Simulation summary

When ZrTiMoN3 (P3m1) is calculated with DFT (PBEsol), the DOS within ~0.2 eV of EF is 0.511 states/eV per atom. When Mn₃Ni₃BiP₂ (P6̄) is calculated with r2SCAN meta-GGA, the net magnetization is 1.2 Bohr magnetons per atom. We ran CHGNet 0.3.0 (machine-learned potential) on rock-salt InN (Fm-3m) and found that its mean atomic volume is 13 Å^3/atom. Measurements on InN (P63mc) find a volume of 15.39 Å³/atom (diffraction). We ran DFT (PBEsol) on wolframite-type scandium tantalate (ε_biax = -1.5% in the (001) plane) and found that its calculated energy band gap is 4.1 eV. When KNa2CrO3 (P42/mnm) is calculated with PBE+U, the mean atomic volume is 16 Å^3/atom. We ran DFT (PBE) on NaCl-type sodium hydride and found that its mean atomic volume is 14 Å^3/atom. In the lab, NaH (Fm-3m) shows a volume of 14.53 Å³/atom (diffraction). We ran DFT (PBEsol) on TiCrO₄ (Pmn2₁) and found that its formation energy per atom is -2.5 eV/atom. When SnSi5Ge6 (Pm) (-1.6% uniaxial strain along [100]) is calculated with DFT (PBE) (remark: doubtful: the gap is so narrow that the bands may be inverted), the CBM effective mass is 0.14 m0. We ran HSE06@PBE on Zr₃HfO₈ (P4̄m2) (ε_biax = +2.25% in the (001) plane) and found that its calculated direct band gap is 5.809 eV. When gahnite (zinc aluminate) (ε_biax = -1.2% in the (001) plane) is calculated with HSE06@PBE, the calculated energy band gap is 6.1 eV. We ran GW (G₀W₀@PBE) on ScGaB₂N₄ (P4̄2m) and found that its calculated direct band gap is 3.776 eV. We ran DFT-LDA on YAlO₃ (yttrium orthoaluminate) (I4/mcm) and found that its orientationally averaged effective hole mass (harmonic average) is 0.974 m0.